At the r²SCAN+rVV10 level, an atomically thin sheet of TiPtSTe3 (+1.5% in-plane biaxial strain) (remark: doubtful) shows an electronic DOS in a window of about ±0.2 eV centered on the Fermi energy of 0.148 states/eV per atom.

According to DFT (PBEsol), La2Y2Si3 [P-6m2, No. 187] has an electronic DOS in a window of about ±0.2 eV centered on the Fermi energy of 0.983 states/eV per atom.

At the r2SCAN meta-GGA level, PdFe [Pm-3m] (remark: not the ground state) shows an electronic DOS in a window of about ±0.2 eV centered on the Fermi energy of 1.073 states/eV per atom, an average Fermi velocity of 3.538 10⁵ m/s, a spin polarization near EF of -72.32 % and a maximum atom-resolved spin moment of 3.344 μB. Experimentally, PdFe (CuAu (L1_0) type, ordered, P4/mmm) has an ordered moment of 2.9 μB (for Fe, extrapolated to 0 K, neutron diffraction and magnetization).

At the DFT (PBE) level, Co2HfSi2 [I4/mmm] shows an electronic DOS in a window of about ±0.2 eV centered on the Fermi energy of 0.525 states/eV per atom.

According to DFT (PBE), HfRuN2 [P-3m1] has an electronic DOS in a window of about ±0.2 eV centered on the Fermi energy of 0.442 states/eV per atom.

According to r²SCAN+rVV10, PtSTe [P-6m2, No. 187] has an electronic DOS in a window of about ±0.2 eV centered on the Fermi energy of 0.526 states/eV per atom.

At the WC level, NiRu [P4/mmm, No. 123] (keeping the NiFe lattice) shows an electronic DOS in a window of about ±0.2 eV centered on the Fermi energy of 1.133 states/eV per atom, an average Fermi velocity of 4.373 10⁵ m/s and a maximum atom-resolved spin moment of 0.000 μB.

At the DFT (PBEsol) level, ThCr2B6 [Immm, No. 71] (uniaxial [001] strain of -3%) shows an electronic DOS in a window of about ±0.2 eV centered on the Fermi energy of 0.350 states/eV per atom, an energy relative to the unstrained structure of 14.29 meV atom⁻¹ and a uniaxial tensile stress (negative in compression) of -16.68 GPa.

According to DFT (PBEsol), WMo2 [Fmmm, No. 69] (uniaxial [001] strain of +4.5%) has an electronic DOS in a window of about ±0.2 eV centered on the Fermi energy of 0.585 states/eV per atom, an average Fermi velocity of 7.287 10⁵ m/s, an energy relative to the unstrained structure of 29.38 meV atom⁻¹ and a uniaxial tensile stress (negative in compression) of 14.09 GPa.

According to rSCAN, PtGe2 [I4/mmm] has an electronic DOS in a window of about ±0.2 eV centered on the Fermi energy of 0.482 states/eV per atom and an average Fermi velocity of 7.211 10⁵ m/s.

At the r2SCAN meta-GGA level, LaIrGe [I4_1md, No. 109] (uniaxial [001] strain of -1.6%) shows an electronic DOS in a window of about ±0.2 eV centered on the Fermi energy of 0.418 states/eV per atom, an energy relative to the unstrained structure of 2.185 meV atom⁻¹ and a uniaxial tensile stress (negative in compression) of -2.041 GPa.

According to DFT (PBEsol), SiZrCN [P4/mmm, No. 123] has an electronic DOS in a window of about ±0.2 eV centered on the Fermi energy of 0.165 states/eV per atom, an average Fermi velocity of 10.74 10⁵ m/s, a Hill shear modulus of 157.1 GPa, a Young's modulus (Voigt–Reuss–Hill average) of 380.4 GPa, a C11 of 603.9 GPa and a C12 of 89.25 GPa.

According to revPBE, β-FeB [Pnma, No. 62] ((001)-plane biaxial strain: +1%) has an electronic DOS in a window of about ±0.2 eV centered on the Fermi energy of 0.795 states/eV per atom, a spin polarization near EF of -59.99 % and a maximum atom-resolved spin moment of 1.290 μB. When unstrained FeB (Pnma) is measured, the ordered moment is 1.1 μB (for Fe, 4 K, magnetisation).

At the DFT (PBE) level, Ir2PtNiSi4 [Pm] shows an electronic DOS in a window of about ±0.2 eV centered on the Fermi energy of 0.204 states/eV per atom.

At the DFT (PBEsol) level, HgPtAs2 [R3m, No. 160] shows an electronic DOS in a window of about ±0.2 eV centered on the Fermi energy of 0.529 states/eV per atom and an average Fermi velocity of 6.135 10⁵ m/s.

According to DFT-LDA, TiNbGa2 [Pmmm, No. 47] has an electronic DOS in a window of about ±0.2 eV centered on the Fermi energy of 0.505 states/eV per atom and an average Fermi velocity of 4.687 10⁵ m/s.